## Ba3InS4Cl [I4/mcm]
r2SCANh results
calculated minimum direct band gap: 4.03 eV

## wurtzite silver monoiodide
r2SCANh results
B0: 28 GPa
expt.: bulk modulus 24 GPa (295 K)

## GaNb4S8 [F-43m]
GGA-PBE results
cell length a: 10.067 Å
expt.: a = 9.987 Å (50 K, diffraction)

## zircon-type lutetium vanadate
BEEF-vdW results
calculated minimum direct band gap: 2.90 eV
expt.: band gap 3.79 eV (normal-incidence reflectance maximum)

## iron monoaluminide (FeAl) [Pm-3m, No. 221]
rVV10 results
local spin moment on Fe: 0.70 μ_B
expt.: ordered moment 0 μB (for Fe)

## fluorite cadmium difluoride
optB88-vdW results
cell length a: 5.433 Å
expt.: a = 5.39 Å (cF12)

## cubic boron monophosphide, with r2SCAN cell and atomic positions
DD-r2SCANH results
calculated bandgap: 2.00 eV
expt.: band gap 2.1 eV (indirect)

## B1 gadolinium(III) nitride
HSE06 results
cell length a: 4.977 Å
expt.: a = 4.98 Å (rocksalt)

## intermetallic GdRu2 [P6_3/mmc, No. 194]
AM05 results
average volume per atom: 17.3 Å³ per atom

## titanium(III) oxide chloride (TiOCl) [Pmmn, No. 59]
revPBE+D3 results
average volume per atom: 15.6 Å³ per atom
expt.: volume 17.06 Å³/atom (diffraction)

## UAl3 [Pm-3m]
vdW-DF-cx results
formation energy: -0.09 eV/atom
expt.: formation enthalpy -27.3 kcal/mol (298 K)

## palladium cobalt oxide delafossite
BLYP results
cell length a: 2.909 Å
unit-cell parameter c: 18.042 Å
expt.: a = 2.83, c = 17.745 Å (3R delafossite, powder X-ray diffraction)

## NaYbP2S6 [P-1, No. 2]
GGA-PBE results
cell length a: 7.025 Å
unit-cell parameter b: 7.255 Å
unit-cell parameter c: 9.225 Å
lattice angle α: 86.58 °
beta: 87.47 °
lattice angle γ: 88.46 °

## MoSi2-type OsAl2
r2SCAN+D3 results
average volume per atom: 13.6 Å³ per atom

## Co2MnGe [Fm-3m]
PBE+D3 results
local spin moment on Co: 1.04 μ_B
local spin moment on Mn: 2.93 μ_B
expt.: ordered moment 0.93 μB (for Co, XMCD), ordered moment 3.25 μB (for Mn, XMCD)

## Pd(IO3)2 [Pbca], on the r2SCAN+rVV10 structure
CAM-B3LYP results
calculated bandgap: 6.16 eV

## orthopyroxene manganese metagermanate
PBE0 results
average volume per atom: 12.3 Å³ per atom
expt.: volume 12.07 Å³/atom (diffraction)

## CsSmGeSe4 [P2_12_12_1, No. 19]
r²SCAN results
remark: 4f levels left out
calculated bandgap: 2.13 eV
expt.: band gap 2.2 eV

## chromium sesquioxide (Cr2O3) [R-3c, No. 167]
RPBE results
B0: 192 GPa
expt.: bulk modulus 238 GPa (eskolaite (corundum), 298 K, isothermal, K' fixed at 4)

## tetragonal titanium dodecaberyllide
r²SCAN results
net spin moment: 0.00 μB per atom

## malayaite (CaSnSiO5)
LAK results
cell length a: 6.732 Å
unit-cell parameter b: 8.949 Å
unit-cell parameter c: 7.212 Å
beta: 113.54 °
expt.: a = 6.668 Å (X-ray diffraction, on the paper's own axes)

## Ba2ZrS4 (barium zirconium sulfide) [I4/mmm, No. 139]
revTPSS results
cell length a: 4.974 Å
unit-cell parameter c: 15.774 Å
expt.: a = 4.854, c = 15.911 Å (single crystal, 100 K, single-crystal X-ray diffraction)

## monoclinic dicopper tin trisulfide
OFR2 results
average volume per atom: 19.7 Å³ per atom
expt.: volume 20.11 Å³/atom (diffraction)

## B1 strontium monoxide
r2SCAN+rVV10 results
average volume per atom: 17.0 Å³ per atom
expt.: volume 17.19 Å³/atom (298 K, diffraction)

## Na2SiO3 [Cmc21]
PET-OMat (a learned potential that was trained on PBE), at its own relaxed structure and not DFT's results
average volume per atom: 13.3 Å³ per atom
expt.: volume 12.58 Å³/atom (diffraction)

## K2Mg(CO3)2 [R-3m]
HSEsol results
B0: 62 GPa
expt.: bulk modulus 57 GPa (single crystal, synchrotron single-crystal XRD in a diamond-anvil cell)

## iron thiophosphate (FePS3) [C2/m, No. 12]
HSEsol results
average volume per atom: 20.0 Å³ per atom
expt.: volume 19.73 Å³/atom (diffraction)

## alpha-aluminium oxide hydroxide
r2SCAN0 results
B0: 162 GPa
expt.: bulk modulus 145.3 GPa (ultrasonics by Haussühl)

## zinc blende manganous sulfide
HSE06+D3 results
local spin moment on Mn: 4.24 μ_B
expt.: ordered moment 5 μB (β, zinc blende, for Mn)

## cubic CaTiO3 [Pm-3m]
MS2 results
formation energy: -3.22 eV/atom
expt.: CaTiO3 (Pnma): formation enthalpy -397.4 kcal/mol

## Be2C [Fm-3m]
BEEF-vdW results
average volume per atom: 6.8 Å³ per atom
expt.: volume 6.77 Å³/atom (diffraction)

## red lead (Pb3O4)
r²SCAN results
formation energy: -1.16 eV/atom
expt.: formation enthalpy -723 kJ/mol (298 K)